{"formula": "SrAg2BiF8", "sg": "P-1", "xc": "r2SCAN", "electronic density of states N(E_F) with SO coupling [per eV per atom]": 0.52}
{"formula": "C8H8B2F4", "sg": "P21/c", "xc": "r2SCAN + spin-orbit coupling", "bandgap (r2SCAN, SOC included) [eV]": 3.19}
{"formula": "Hf2RuAu", "sg": "P4/mmm", "xc": "r2SCAN", "ω_p [eV]": 5.04, "rms band velocity at the Fermi level [×10⁵ m/s]": 5.37, "product of electrical resistivity ρ and carrier mean free path λ [×10⁻¹⁶ Ω m²]": 10.9, "minimum plasma frequency [eV]": 4.74, "maximum plasma energy ħω_p [eV]": 5.18, "ρλ product along the best axis [×10⁻¹⁶ Ω m²]": 10.4}
{"formula": "Rb3Nb2Br9", "sg": "P63/mmc", "xc": "r2SCAN+rVV10", "mean atomic volume [Å³ per atom]": 31, "expt.": "volume = 31.99 Å³/atom (diffraction)"}